Calculated properties

Task: estimate the r2SCAN result for PtMo (No. 11).
Answer: electronic density of states near the Fermi level (within about 0.2 eV) 0.790 states/eV per atom, intraband plasma frequency ωp (isotropic average) 6.221 eV and ρ0λ averaged over transport directions 7.044 10⁻¹⁶ Ω m²

Task: estimate the optB88-vdW result for Si5Ge3 (P1).
Answer: electronic density of states near the Fermi level (within about 0.2 eV) 0.097 states/eV per atom

Q: What does PBEsol give for In₃Sc₂YS₆ (No. 12) (remark: doubtful)?
A: The electron band mass is 1.00 m₀.

Q: What does LDA give for Al₃P₂As (No. 44)?
A: The εs is 10.8.

Q: What does PET-MAD-S 1.6 (machine-learned potential) give for RaPH (No. 160)?
A: The cell volume per atom is 26.3 Å3/atom.

Task: estimate the r2SCAN result for HfGeSe₄ (No. 88) ([100] axis strained uniaxially by -1.2%).
Answer: lowest ω_opt(Γ) (< 0 if imaginary) 54.76 cm^-1

Q: What does r2SCAN+D3(BJ) give for PS₂ (No. 5)?
A: The lowest ω_opt(Γ) (< 0 if imaginary) is 37.75 cm^-1.

Task: estimate the HSE06 result for RhMnCaP₂ (No. 119).
Answer: electronic density of states near the Fermi level (within about 0.4 eV) 0.288 states/eV per atom

Task: estimate the PBEsol result for AlZnPS (No. 160) (remark: doubtful).
Answer: directionally averaged lattice thermal conductivity κL at room temperature 21.59 W/(m K), κph ∥ c at room temperature 19.95 W/(m K) and direction-averaged lattice contribution to the thermal conductivity at room temperature with every element isotopically pure 22.39 W/(m K)

Task: estimate the r2SCAN result for calcium peroxide (CaO₂) (No. 71) (remark: without LO-TO splitting).
Answer: top zone-centre optical mode 902 cm^-1

Q: What does PBEsol give for Mg₄Si₃GeN₈ (No. 1) ([010] axis strained uniaxially by +1.2%)?
A: The strain energy is 1.113 meV per atom and the stress along the uniaxial loading direction (positive for tension) is 2.740 GPa.

Task: estimate the r2SCAN result for ScZnSe₂ (No. 166).
Answer: ρ(300 K) 58.5 micro-ohm cm

Task: estimate the vdW-DF2 result for B3 zinc oxide.
Answer: cell volume per atom 13.0 Å3/atom
In experiments on ZnO (P63mc), the volume is 11.90 Å³/atom (293 K, diffraction).

Task: estimate the r2SCAN+SOC result for Zn₂Sr₃Ba (No. 99).
Answer: E_f -0.14 eV atom⁻¹

Task: estimate the r2SCAN result for CuNb₂CS₂ (No. 156) (under an applied pressure of 2.5 GPa).
Answer: lowest ω_opt(Γ) (< 0 if imaginary) 96.42 cm^-1

Q: What does PBEsol give for AlNi₂Pd (No. 123) (uniaxial ε_[001] = -1.5%, ε⊥ = 0) (remark: without LO-TO splitting)?
A: The top zone-centre optical mode is 318 cm^-1.

Task: estimate the PBEsol result for NaCsCl₂ (No. 129).
Answer: cell volume per atom 32.3 Å3/atom

Q: What does B1WC give for Ba₄SSe₃ (No. 65) (+1.2% isotropic strain within the (100) plane)?
A: The calculated minimum vertical band gap is 2.911 eV.

Q: What does SevenNet-0 (machine-learned potential) give for Ga₂MgSeS₂Te (No. 1)?
A: The cell volume per atom is 25.7 Å3/atom.

Task: estimate the r2SCAN result for CsRb2BiF6 (R3) (+0.5% biaxial strain in the (0001) plane).
Answer: lowest ω_opt(Γ) (< 0 if imaginary) 62.31 cm^-1, average high-frequency dielectric constant 2.176, directionally averaged long-wavelength refractive index 1.475 and Δn (ne − no) -0.017

Task: estimate the HSE06 result for Ag₂NaKC₄N₄ (No. 10).
Answer: calculated bandgap 4.19 eV

Q: What does PBEsol give for Cs3AgTe (P63/m) (-0.5% uniaxial strain along [0001])?
A: The cell volume per atom is 46.2 Å3/atom.

Q: What does PBEsol give for titanium orthosilicate (TiSiO₄) (No. 119) (remark: doubtful)?
A: The mh* (harmonic average over directions) is 3.913 m₀.

Q: What does PET-OMat-S (machine-learned potential) give for MnRb₂I₅Br (No. 107) (remark: without LO-TO splitting)?
A: The top zone-centre optical mode is 231 cm^-1.